As measured, MoCl5 (C2/m) has a formation enthalpy of -527 kJ/mol, or -0.911 eV per atom (at 298.15 K).
Q: What does r2SCAN+U+rVV10 give for MoCl5 (P-1)?
A: The formation energy from the elements is -0.90 eV per atom.

Q: What does r2SCAN+rVV10 give for Tl2C6S (R-3m)?
A: The total magnetic moment per atom is 0.00 μB per atom.

Task: estimate the HSE06 result for chalcopyrite CuGaS2.
Answer: formation energy from the elements -0.73 eV per atom

Task: estimate the DD-r2SCANH with spin-orbit coupling result for La2PCl3 (Pn-3m).
Answer: computed bandgap energy 2.20 eV

Task: estimate the r²SCAN result for La2NiRhO6 (No. 14).
Answer: D_calc 7.27 g cm⁻³, E_hull (compound itself excluded from the hull) 4 meV atom⁻¹, cohesive energy 5.93 eV per atom and total density of states (TDOS) at EF 0.11 per eV per atom

Task: estimate the r2SCAN+U result for NbVO4 (I41md).
Answer: mean atomic volume 11.1 A^3/atom

Task: estimate the PBEsol+U+V (U and V by linear response) result for LiFeO2 (No. 122) (element: Fe).
Answer: maximum atomic moment m_max within PBEsol+U+V 3.62 Bohr magnetons

Q: What does r2SCAN+rVV10 give for galena (PbS)?
A: The total magnetic moment per atom is 0.00 μB per atom.

Q: What does HSE06 give for MgInF3 (No. 221)?
A: The mean atomic volume is 13.8 A^3/atom.

Q: What does r²SCAN give for RbZnP3O9 (No. 155)?
A: The formation energy from the elements is -2.31 eV per atom.

Task: estimate the r2SCAN+U result for ZnMnGeO4 (No. 62).
Answer: D_calc 5.19 g cm⁻³ and E_hull (compound itself excluded from the hull) 23 meV atom⁻¹

Q: What does r2SCAN+U give for Sr2FeTiO6 (No. 225)?
A: The largest atomic magnetic moment is 3.55 Bohr magnetons, the μ_0M_s is 0.00 T, the abs((N_↑ − N_↓)/(N_↑ + N_↓)) at EF is 0.0 % and the min(E_non-FM) − EFM is -16 meV per magnetic atom.

Task: estimate the GGA-PBE result for Pb3SnO2F4 (No. 11).
Answer: D_calc 7.00 g cm⁻³, E_hull (compound itself excluded from the hull) 39 meV atom⁻¹ and cohesive energy 4.16 eV per atom

Q: What does r²SCAN give for LuIrBe (No. 44)?
A: The formation energy from the elements is -0.73 eV per atom.

Q: What does r²SCAN give for La3Fe5O12 (No. 146)?
A: The D_calc is 6.32 g cm⁻³, the E_hull (compound itself excluded from the hull) is 73 meV atom⁻¹ and the cohesive energy is 5.90 eV per atom.

Q: What does PBEsol+DMFT at 600 K, paramagnetic give for CrC2O4 (No. 12) (double counting: following, kelvin: 600)?
A: The DMFT band gap in the paramagnetic phase is 2.4 eV, the largest dynamically screened local magnetic moment along a single axis in the paramagnetic phase (DMFT) is 3.9 Bohr magnetons and the highest DMFT-calculated instantaneous local moment along the quantization axis is 3.99 Bohr magnetons.

Task: estimate the r2SCAN+rVV10 result for Ca3CrSbO3 (No. 176).
Answer: D_calc 3.94 g cm⁻³, E_hull (compound itself excluded from the hull) 152 meV atom⁻¹ and cohesive energy 5.06 eV per atom

Task: estimate the r2SCAN+U+rVV10 result for Rb3Mn2F9 (No. 5).
Answer: computed bandgap energy 1.37 eV

Q: What does r²SCAN give for Ca3Tl (No. 225)?
A: The formation energy from the elements is -0.21 eV per atom.

Q: What does GGA-PBE give for MgZr2Cu3 (No. 164)?
A: The total magnetic moment per atom is 0.00 μB per atom.

Experiment gives RbPO3 (P21/c) a formation enthalpy of -1237 kJ/mol (298.15 K, National Bureau of Standards evaluation of decomposition pressures).
Q: What does HSE06 give for RbPO3 (No. 36)?
A: The formation energy from the elements is -2.35 eV per atom.

Q: What does r²SCAN give for ThSn2O4 (No. 139)?
A: The relative Sn(s) contribution to the VB-edge states is 44 %.

Q: What does r2SCAN+rVV10 give for Be4MnN4F (No. 82)?
A: The formation energy from the elements is -1.27 eV per atom.

Q: What does PBEsol, at 300 K with vibrations give for Rb2NiBr6 (Fm-3m)?
A: The finite-temperature volume V at room temperature (DFT-PBEsol, vibrations included) is 30.46 A^3/atom.